Simulation summary

TM gives a Sn-on-Si substitution (site 3 of 3) in Y2Ir3PtSi4 (yttrium iridium platinum silicide) (C222) (site fraction 1/12) a density of electronic states g(E) within roughly 0.4 eV on either side of the Fermi level of 0.464 states/eV per atom.
BEEF-vdW predicts that HfGaAlTl (F222) has a volume of 19.6 A^3/atom.
PBEsol gives a Ge-on-Al substitution in InGaAl2P4 (indium gallium aluminum phosphide) (I-42m) (site fraction 1/16) a substitution energy E_sub of 1.97 eV.
PBEsol predicts that Cd substituting for Ag in AgCu2PS4 (Pmn21) (1 in 4) has a substitution energy E_sub of 0.54 eV.
PBEsol gives Y2Mo2Ge2C (C2/m) a theoretical energy gap of 0.00 eV.
r²SCAN gives a (001) slab of MgZrN2 (magnesium zirconium nitride) (film thickness ca. 11 Å, Miller–Bravais indices {11-20} in the hexagonal parent, Cu substitution at the outermost Mg positions) (remark: doubtful) a work function φ of 3.32 eV.
Experiment gives MoTe2 (1T', P21/m) an optical gap of 0.06 eV (monolayer, mechanically exfoliated, approximate, FTIR absorption). r2SCAN+D3(BJ) predicts that 1T'-MoTe2 has a theoretical energy gap of 0.00 eV.
SOGGA predicts that CdZnSn2Sb4 (Ama2) (remark: doubtful: it includes the strain energy of another functional's geometry) has a formation energy of 0.06 eV per atom.
PBEsol predicts that the (001) facet of RhTaO4 (rhodium tantalum oxide) (P2/c) (slab thickness = 10.2 Å) has an ionization potential (IP) of 5.71 eV.
In the lab, undoped AgInSe2 (I-42d) shows a band gap of 1.2 eV. r²SCAN gives Au substituting for In in AgInSe2 (R-3m) (1 in 7) a theoretical largest gap near EF of 0.373 eV and a theoretical E_LUMO − E_HOMO of 0.373 eV.
PBEsol+DMFT predicts that SrRuFeGe2 (strontium ruthenium iron germanide) (I-4m2) has a largest persistent d-electron local moment in the paramagnet of 1.775 μ_B and a largest instantaneous d-shell magnetic moment of 2.300 μ_B.
PBEsol predicts that Zr6MnIn2 intermetallic (P-62m) has a formation energy of -0.26 eV per atom.
MACE-MPA-0 (machine-learned potential) predicts that Pd6Cu2Ge (palladium copper germanide) (P-62m) has a formation energy of -0.21 eV per atom.
v2-sregTM gives the (110) surface of SrMg3La2 (P4/mmm) (8.4 Å film) a theoretical energy gap of 0.00 eV.
PBEsol gives Y4Sc4CdIn23 (I4/mmm) a density of electronic states g(E) within roughly 0.4 eV on either side of the Fermi level of 0.425 states/eV per atom.
Experimentally, VCoSi (Pnma) has a volume of 12.23 Å³/atom (293 K, diffraction). r²SCAN gives VCoSi (vanadium cobalt silicide) (R-3m) a volume of 13.3 A^3/atom.
r²SCAN gives a Re-on-Mg substitution in wurtzite MgTe (site fraction 1/24) a substitution energy E_sub of 5.56 eV.
PBEsol gives a neutral Pt vacancy in Pt2Ge (I4/mmm) (24-atom cell) a density of electronic states g(E) within roughly 0.4 eV on either side of the Fermi level of 0.313 states/eV per atom.
r²SCAN predicts that Zr3Ta4C7 (zirconium tantalum carbide) (P-1) has a density of electronic states g(E) within roughly 0.4 eV on either side of the Fermi level of 0.254 states/eV per atom.
r²SCAN predicts that Si substituting for O in Mg2GeO4 (Fd-3m) (1 in 32) has a substitution energy E_sub of 10.27 eV.
OFR2 gives Mn substituting for V in Cs2KVCl6 (Fm-3m) (1 in 4) (remark: doubtful: the average over energy may be far from the value at the Fermi level itself, and can even change the other way) a density of electronic states g(E) within roughly 0.4 eV on either side of the Fermi level of 0.354 states/eV per atom.
v2-sregTM predicts that Fe3Pt2Pd2Ni3 intermetallic (P4mm) has a density of electronic states g(E) within roughly 0.4 eV on either side of the Fermi level of 0.885 states/eV per atom, a spin polarization around the Fermi energy of -53.06 % and a maximum atom-resolved spin moment of 2.999 μ_B.
PBEsol gives a neutral Ti vacancy (13-fold site) in Ti4CoPd intermetallic (P4/mmm) (supercell size: 24 atoms, reference: pure elements) a defect formation enthalpy ΔHf of 3.45 eV.
r²SCAN predicts that a neutral interstitial H atom in skutterudite Ge12LaPt4 (supercell of 34 atoms) has a density of electronic states g(E) within roughly 0.4 eV on either side of the Fermi level of 0.424 states/eV per atom.
HSE06 predicts that a Ti-on-Y substitution in YInAlN3 (yttrium indium aluminum nitride) (P21) (site fraction 1/6) has a theoretical largest gap near EF of 2.938 eV and a theoretical E_LUMO − E_HOMO of 0.000 eV.
rSCAN predicts that a sheet of C2N2H5Cl (Cmc21) (1 layer) (remark: doubtful) has an E_vac − E_CBM of 2.34 eV.
vdW-DF3-opt1 gives the (001) facet of Ta6Nb5 intermetallic (C2/m) (slab thickness = 18.5 Å) a work function φ of 4.10 eV.
HSE12 gives the (010) surface of InAl3Sb4 (Cm) (8.9 Å film) an E_vac − E_CBM of 3.81 eV.
HSE03 gives AsSSc3Se (Imm2) a density of electronic states g(E) within roughly 0.4 eV on either side of the Fermi level of 0.391 states/eV per atom and an alloy formation enthalpy from the Immm parent compounds Sc3AsSe2 and Sc3AsS2 of 4.171 meV per atom.
GW (G0W0 from r2SCAN) gives a neutral Te vacancy (site 3 of 8) in BiSb5SeTe8 (P1) (supercell of 30 atoms) a theoretical largest gap near EF of 0.499 eV and a theoretical E_LUMO − E_HOMO of 0.499 eV.
r²SCAN predicts that a (110) slab of Hf3RhCu2 intermetallic (film thickness ~9 Å, {110}-oriented with respect to the parent cubic axes, Ni in place of the outermost Cu) has a work function φ of 4.02 eV.
HSE06 predicts that the (110) facet of RbSb2 (rubidium antimonide) (C2/m) (slab thickness = 4.0 Å) (remark: doubtful: the k-mesh, or the interpolation on it, may be too coarse) has a theoretical energy gap of 0.16 eV.